Ga$_2$B$_2$P$_3$Sb in R3m, #160 was studied in DFT-LDA, where its formation energy per atom equals -0.1 eV per atom.
HgInGaTe$_4$ in I$\bar{4}$, #82 was studied in PET-OMat-S (machine-learned potential), where its lowest optical-branch frequency at the BZ center (negative for an imaginary mode) equals 38.65 cm-1.
HfV$_2$C$_2$ in R$\bar{3}$m, #166 was studied in DFT (r2SCAN) (remark: without LO-TO splitting), where its ω$_{max}$(Γ) equals 625 cm-1.
When WP (Pnma) is measured, the volume is 14.39 Å³/atom (diffraction). Within optB88-vdW, MnP-type WP in Pnma is found to have a volume of 15 A^3/atom.
Within AM05, V$_3$Al in P4/mmm, #123 is found to have a formation energy per atom of -0.2 eV per atom.
CdZn3SeTeS2 in Pmm2 was studied in DFT (PBEsol), where its calculated lowest direct band-gap energy E$_{dir}$ equals 0.768 eV.
magnesium tin nitride (MgSnN$_2$) in I$\bar{4}$2d, #122 (+2% [100] uniaxial strain) was studied in DFT (PBEsol), where its volume equals 14 A^3/atom.
Within hybrid DFT (HSE06), LiAg2Si in Fm-3m is found to have a calculated energy gap of 0.0 eV.
Within DFT (r2SCAN), Ti$_2$ZrC$_3$ in Immm, #71 is found to have a ρ of 5.526 g/cm^3, a mean nearest-neighbour (NN) spacing of 2.195 Å, a lattice constant a of 3.158 Å, a lattice parameter b of 4.484 Å, a lattice parameter c of 9.465 Å and a mean distance between the zirconium site and the 6 closest atoms of 2.273 Å.
ordered Nb$_{0.5}$Ta$_{0.5}$C in P4mm, #99 was studied in optB88-vdW, where its density of electronic states g(E) within roughly 0.4 eV on either side of the Fermi level equals 0.325 states/eV per atom.
When unstrained PbSe (Fm-3m) is measured, the volume is 28.71 Å³/atom (diffraction). rock salt lead(II) selenide in Fm$\bar{3}$m, #225 ((110) plane strained biaxially by +2.4%) was studied in DFT-LDA, where its volume equals 28 A^3/atom.
Within TM, In$_2$SbSe in P4/mmm, #123 is found to have a formation energy per atom of -0.3 eV per atom.